eskolaite (Cr2O3), Zn substituting for Cr, 1 of 16 replaced
functional: DFT-r2SCAN
net spin magnetisation per cell: 2 Bohr magnetons
maximum spin magnetic moment on a single atom: 2.804 Bohr magnetons

monoclinic ordered ZrSi0.5Ge0.5 [P2_1/m]
functional: BLYP
D(E) averaged from about 0.4 eV below to about 0.4 eV above E_F: 0.337 states/eV per atom

orthorhombic ISbSe [Pnma]
functional: PBE+D3(BJ)
formation energy from the elements: -0.48 eV atom⁻¹
observed: formation enthalpy = -77.31 kJ/mol, or -0.2671 eV/atom (powder, 298 K, electromotive force)

monoclinic I4SSb4Se3 [Pm], neutral missing Sb atom (site 2 of 4), periodic cell with 24 atoms
functional: PBE+D3(BJ)
avg. 1NN radial relaxation around the defect (+ outward, − inward): -0.469 Å
displacement d_max of the most displaced host atom: 2.040 Å

FeB-type SiTi, (001)-oriented surface, 5.0-Å-thick slab
functional: DFT-PBE
vacuum work function: 4.31 eV

hexagonal Eu2O3, (0001)-oriented surface, 11.9-Å-thick slab
functional: DFT-PBE
vacuum work function: 5.29 eV
observed: Eu2O3 (phase not stated): work function = 2.6 eV (thermionic)

rock salt CCr, vanadium substituting for Cr, 1 of 16 replaced
functional: DFT-PBE
cell parameter a: 4.105 Å
mean distance between the dopant and its 6 nearest neighbours: 2.068 Å
relative change in mean atomic volume: 0.211 %

Zn2PBr [P3m1]
functional: PBEsol+D3(BJ)
minimum optical phonon frequency ω_min at the Γ point (imaginary modes negative): 61.20 1/cm

hexagonal HfMoN2 [P-6m2], (11-20)-oriented surface, 7.2-Å-thick slab
functional: SevenNet-0 (machine-learned potential)
surface energy per unit area: 0.53 J m⁻²

tetragonal AlO4Ta [I4_1md], (110)-oriented surface, 6.9-Å-thick slab
functional: HSE06@PBE
ionisation energy: 9.23 eV

rhombohedral Al4CuRu [R-3m], (11-20)-oriented surface, 8.1-Å-thick slab
functional: DFT-PBE
remark: doubtful: it includes the strain energy of another functional's geometry
surface energy per unit area: 1.47 J m⁻²

LaRhAs [I41md], Si substituting for As, 25% Si
functional: vdW-DF
D(E) averaged from about 0.4 eV below to about 0.4 eV above E_F: 0.568 states/eV per atom

diamond cubic Si [Fd-3m], (110) surface, 5.8 Å film, hydrogen-capped
functional: rSCAN
computed energy gap: 1.72 eV
observed: bulk Si (diamond structure, Fd-3m): band gap = 1.12 eV

ilmenite NiO3Ti [R-3], Ga substituting for Ni, 1 of 8 replaced
functional: DFT-r2SCAN
net spin magnetisation per cell: 13 Bohr magnetons
maximum spin magnetic moment on a single atom: 1.595 Bohr magnetons

ω-Zr [P6/mmm], (0001)-oriented surface, 14.7-Å-thick slab
functional: DFT-r2SCAN
vacuum work function: 3.33 eV
observed: Zr (P63/mmc): work function = 4 eV (approximate mid-value of reported values)

scheelite O4SrW [I4_1/a], (001)-oriented surface, 5.9-Å-thick slab
functional: PET-MAD-S 1.6 (machine-learned potential)
surface energy per unit area: 0.53 J m⁻²

monoclinic CN5Nb2Ta4 [Pm], neutral missing Nb atom (6-fold site), periodic cell with 24 atoms
functional: revPBE
D(E) averaged from about 0.4 eV below to about 0.4 eV above E_F: 0.275 states/eV per atom

rhombohedral InSbTe3 [R3m]
functional: DFT (LDA)
remark: doubtful: it includes the strain energy of another functional's geometry
formation energy from the elements: -0.20 eV atom⁻¹

LiC6 [P6/mmm], (10-10) surface, 7.5 Å film
functional: DFT-PBEsol
vacuum work function: 5.57 eV

A15 Nb3Pt [Pm-3n], Pd substituting for Pt, 1 of 8 replaced
functional: DFT-PBEsol
substitution energy: 1.02 eV

MnNiCo2Pd12 [I4/mmm]
functional: DFT-PBEsol
mean atomic volume: 13.8 Å3/atom

SnS [Pnma], (010) surface, 8.0 Å film
functional: DFT-PBEsol
E_vac − E_CBM: 4.06 eV
observed: SnS (Pnma): electron affinity = 3.65 eV (single crystal, 300 K, XPS and IPES)

LaFeSi [P4/nmm], (100) surface, 12.1 Å film
functional: PET-OMat-S (machine-learned potential)
surface energy per unit area: 1.21 J m⁻²

orthorhombic N2Sr2Zn [Fmmm]
functional: SCAN
mean atomic volume: 19.0 Å3/atom
observed: N2Sr2Zn (I4/mmm): volume = 19.24 Å³/atom (diffraction)